{"formula": "Hf2VAl", "sg": "P4/mmm, tetragonal", "xc": "TASK", "spin polarisation near the Fermi level [%]": -69.19, "largest spin moment on one atom [μB]": 2.164}
{"formula": "In5Ga3As8", "sg": "Pmm2, orthorhombic", "xc": "r2SCAN meta-GGA", "formation energy [eV/atom]": -0.4}
{"formula": "UCo4Al", "sg": "F-43m, cubic", "xc": "r2SCAN meta-GGA", "volume [Å³/atom]": 13}
{"formula": "L12 CoPt3", "case": "+0.5% uniaxial strain along [001]", "xc": "MS-PBEl", "net magnetic moment [μB/atom]": 0.8, "observed": "unstrained Co0.25Pt0.75 (Pm-3m): saturation moment per atom 0.61 μB"}